Calculations on trigonal Li14MnCuO9 (lithium manganese copper oxide) (space group P3) (+3% biaxial strain in the (0001) plane, other dimensions held) with PBEsol yield a total magnetic moment per atom of 0.16 μB per atom.
Calculations on Fe2AlB2 (space group Cmmm) (+3.6% uniaxial strain along [100]) with SCAN yield a total magnetic moment per atom of 0.59 μB per atom. Measurements on unstrained Fe2AlB2 (orthorhombic Fe2AlB2 type, Cmmm) find a saturation moment per atom of 0.5 μB (powder, SQUID magnetometry).
With LDA, we obtain for orthorhombic intermetallic TaCo6Ti5 (space group Cmmm) (at 20 GPa) a total magnetic moment per atom of 0.00 μB per atom.
Calculations on Co3Ni2Cu2 (space group R3m) with MS-B86bl yield a total magnetic moment per atom of 0.94 μB per atom.
Calculations on monoclinic KOsOCl4 (space group C2/m) (+1.6% uniaxial strain along [010]) with HSE06+D3(BJ) (remark: doubtful: the k-mesh, or the interpolation on it, may be too coarse) yield a total magnetic moment per atom of 0.14 μB per atom.
Calculations on tetragonal YFeB (yttrium iron boride) (space group P4/nmm) with r2SCAN+SOC yield a total magnetic moment per atom of 0.37 μB per atom.
With M08-SO, we obtain for monoclinic H4NiO2Br2 (space group C2/m) a total magnetic moment per atom of 0.22 μB per atom.
Calculations on Mn4Pt2CuAg (space group C222) with HSE06 yield a total magnetic moment per atom of 0.03 μB per atom.
With HSE06, we obtain for trigonal HfMnCrO6 (hafnium manganese chromium oxide) (space group P312) (on the lattice of TiMnCrO6) a total magnetic moment per atom of 0.56 μB per atom.
With AM05, we obtain for CrCo5Cu2 (space group I4/mmm) (remark: doubtful) a total magnetic moment per atom of 0.57 μB per atom.
With SCAN, we obtain for orthorhombic intermetallic Fe3Co (space group Cmmm) a total magnetic moment per atom of 2.39 μB per atom. Experiment gives Fe3Co (phase not stated) a saturation moment per atom of 2.5 μB (approximate peak value of Fe-Co alloys near this composition).
With HSE06, we obtain for CuMn2InS4 (space group I-42m) a total magnetic moment per atom of 0.00 μB per atom.
Calculations on tetragonal Ba2CoLiN (barium cobalt lithium nitride) (space group P4/mmm) (on the lattice of Ba2CoAgN) with PBEsol yield a total magnetic moment per atom of 0.00 μB per atom.
With PBEsol+SOC, we obtain for cubic intermetallic NpCo2 (space group Fd-3m) (+2.25% biaxial strain in the (001) plane) a total magnetic moment per atom of 0.00 μB per atom.
With r²SCAN, we obtain for cubic MnGe (manganese monogermanide) (space group P213) (+1.5% uniaxial strain along [001]) a total magnetic moment per atom of 1.13 μB per atom. In experiments on unstrained MnGe (cubic B20 (FeSi type), P213), the saturation moment per atom is 1 μB (ceramic, high-field magnetisation).
With r²SCAN, we obtain for monoclinic FeS2I (space group C2/m) (+3% biaxial strain in the (001) plane) a total magnetic moment per atom of 0.00 μB per atom.